Computed values

GW (G0W0@r²SCAN) gives trisilver arsenate (C2/c) a calculated VBM–CBM gap of 1.59 eV. In experiments on Ag3AsO4 (P-43n), the optical gap is 1.55 eV (from a Tauc plot for direct transitions, at an unstated temperature, by diffuse reflectance, on a powder).
r²SCAN+SOC gives ZrNbFe4 (P-3m1) a Zr orbital magnetic moment (spin quantization axis along c) of -0.015 μ_B, a Nb orbital magnetic moment (spin quantization axis along c) of 0.008 μ_B, a zirconium orbital moment m_orb for S ∥ a of -0.015 μ_B and a niobium orbital moment m_orb for S ∥ a of 0.001 μ_B.
r²SCAN+SOC gives MnW₅ (Cmmm) a magneto-crystalline anisotropy energy density K_MCA of 5.37 MJ/m³, an E_MCA of 3.1 meV per magnetic atom, a magnetocrystalline anisotropy field μ₀H_A of 49 T, a dimensionless magnetic hardness (κ) of 9.45 and an upper limit of the energy product of 15 kJ/m³.
DFT-HSE06 gives a configurationally random alloy of CdSi(As₁₋ₓPₓ)₂ (x = 0.625) (I4̄2d) a calculated E_g bowing factor of 0.30 eV.
r²SCAN+rVV10 with HSE06 band edges predicts that the trigonal GeO₂(101̄0)/MoSe₂(0001) heterointerface has an E_v(GeO₂) - E_v(MoSe₂) of -4.21 eV and an E_c(GeO₂) - E_c(MoSe₂) of -0.17 eV.
DFT-r2SCAN predicts that PbHgYb (P6₃/mmc) has an electric field gradient V_zz at Hg of 12.7 ×10²¹ V/m², an EFG asymmetry parameter η at the Hg site of 0.00, an unsigned quadrupole coupling constant (QCC) of Hg of 119 MHz and a maximum mercury nuclear quadrupole resonance (NQR) frequency of 59.3 MHz.
r²SCAN+rVV10 with HSE06 band edges gives NbAu₂(112̄0)/PbS(100) (remark: this method failed a lab check: a barrier's change between two metals on one substrate) an n-type Schottky barrier height of 0.05 eV.
DFT-r2SCAN predicts that NbBa₅N₄F₂ (Amm2) has a distance between the nearest niobium and nitrogen atoms of 1.96 angstrom, a distance between the nearest barium and nitrogen atoms of 2.60 angstrom and a distance between the nearest barium and fluorine atoms of 2.74 angstrom.
r²SCAN+rVV10 gives Cmcm CaPtO3(010) on P4mm BaTiO3(210) an ideal work of separation of 1.82 J/m².
r²SCAN+SOC gives Ni2RhS4 (Imma) a magneto-crystalline anisotropy energy density K_MCA of 0.0032 MJ/m³ and an E_MCA of 0.0011 meV per magnetic atom.
DFT-r2SCAN gives Al₃Cu₂IrY₃ (P6̄2m) an electric field gradient V_zz at Ir of -16.4 ×10²¹ V/m², an EFG asymmetry parameter η at the Ir site of 0.00, an unsigned quadrupole coupling constant (QCC) of Ir of 323 MHz and a maximum iridium nuclear quadrupole resonance (NQR) frequency of 162 MHz.
DFT-HSE06 gives Cr₂BiBaO₈ (C2/m) a calculated VBM–CBM gap of 0.70 eV.